orthorhombic ordered Zr0.5Ti0.5H (Pmmm, No. 47), biaxially strained by +2% in the (010) plane by DFT (PBEsol) => volume per atom 11.5 Å³/atom
tetragonal LaOBiS2 (P4/nmm, No. 129) by MACE-MPA-0+D3(BJ) (machine-learned potential) => volume per atom 22.3 Å³/atom
HfZrO4 (Cmmm), +1.5% biaxial strain in the (001) plane by DFT (PBE) => volume per atom 13.2 Å³/atom
AlTaC2 (P3m1) by PET-OMat-S (machine-learned potential) => volume per atom 12.2 Å³/atom
monoclinic ordered SnS1.25Se0.75 (Cm, No. 8), biaxially strained by -4.5% in the (100) plane by DFT (LDA) => volume per atom 22.3 Å³/atom
Na2CuP (Cmcm), +2.4% uniaxial strain along [100] by DFT (PBEsol) => volume per atom 19.6 Å³/atom; vs measured: unstrained Na2CuP (Cmcm): volume = 20.05 Å³/atom (diffraction)
tetragonal Cu (I4/mmm, No. 139), at a pressure of 9 GPa by SevenNet-l3i5 (machine-learned potential) => volume per atom 11.3 Å³/atom; vs measured: Cu (Fm-3m) at ambient pressure: volume = 11.81 Å³/atom (diffraction)
rhombohedral Al3NO3 (R-3m, No. 166) by DFT (PBEsol) => volume per atom 9.1 Å³/atom
orthorhombic ZrNb5N6 (Cmmm, No. 65), at a pressure of 9 GPa by DFT (PBE) => volume per atom 10.7 Å³/atom
tetragonal IrCoAl2 (P4/mmm, No. 123), uniaxial [001] strain of +3.6% by DFT (PBEsol) => volume per atom 12.5 Å³/atom
WCo3Si4 (R3) by DFT (PBEsol) => volume per atom 11.8 Å³/atom
YAgSeTe (R3m) by PET-OMat-S+D3(BJ) (machine-learned potential) => volume per atom 25.5 Å³/atom
tetragonal AlNbO4 (P-4m2, No. 115) by AM05 => volume per atom 9.7 Å³/atom
monoclinic AsSc3SeTe5 (Cm, No. 8) by PBE+D3(BJ) => volume per atom 24.3 Å³/atom
monoclinic InGaPBi (Cm, No. 8) by SevenNet-l3i5 (machine-learned potential) => volume per atom 29.5 Å³/atom
orthorhombic LiAuO (Fddd, No. 70), uniaxial [100] strain of -0.75% by optB88-vdW (remark: doubtful: it relaxed to a cell whose proportions differ from the given one's by over 8%) => volume per atom 13.0 Å³/atom
orthorhombic PbSnSbF (Amm2, No. 38) by DFT (LDA) => volume per atom 24.9 Å³/atom
rhombohedral ordered Hg0.2Cd0.8S (R3m, No. 160) by DFT (PBEsol) => volume per atom 25.0 Å³/atom
monoclinic ordered Bi2Se1.5Te1.5 (Pm, No. 6) by PET-OMAD-S (machine-learned potential) => volume per atom 30.8 Å³/atom
trigonal AlGa2N3 (P3m1, No. 156) by DFT (PBEsol) => volume per atom 11.1 Å³/atom
trigonal SnGe6Pb (P3m1, No. 156), biaxially strained by +1.5% in the (0001) plane by SevenNet-0 (machine-learned potential) => volume per atom 28.3 Å³/atom
trigonal Cd6Se5Te (P3m1, No. 156) by DFT (PBE) => volume per atom 30.8 Å³/atom
hexagonal Rb2VGe3O9 (P63/m, No. 176) by PBE+U => volume per atom 15.3 Å³/atom
rhombohedral PbSb2O6 (R-3m, No. 166), at a pressure of 4.5 GPa by DFT (r2SCAN) => volume per atom 12.5 Å³/atom; vs measured: PbSb2O6 (P-31m) at ambient pressure: volume = 14.49 Å³/atom (diffraction)
monoclinic Mg2Ni (C2/m, No. 12), at a pressure of 20 GPa by MACE-MPA-0 (machine-learned potential) => volume per atom 15.3 Å³/atom; vs measured: Mg2Ni (P6222) at ambient pressure: volume = 17.25 Å³/atom (diffraction)
trigonal ordered TlGaSe1.5Te0.5 (P3m1, No. 156) by DFT (LDA) => volume per atom 27.4 Å³/atom
monoclinic ordered Sn0.5Si0.5O2 (C2, No. 5) by MACE-MPA-0 (machine-learned potential) => volume per atom 18.6 Å³/atom
monoclinic ordered Hf0.5Zr0.5NbO4 (C2/m, No. 12) by MACE-MPA-0 (machine-learned potential) => volume per atom 12.7 Å³/atom
hexagonal Zr4AlN3 (P63/mmc, No. 194), at a pressure of 7.5 GPa by DFT (PBEsol) => volume per atom 13.4 Å³/atom
monoclinic ordered WSe0.25S1.75 (Cm, No. 8), biaxially strained by -2% in the (100) plane by r2SCAN+D3(BJ) => volume per atom 17.7 Å³/atom
Fe5Co3 (Cmmm) by SevenNet-0 (machine-learned potential) => volume per atom 11.4 Å³/atom
trigonal TaGeSi (P3212, No. 153), biaxially strained by +1% in the (11-20) plane by MACE-MPA-0 (machine-learned potential) => volume per atom 15.4 Å³/atom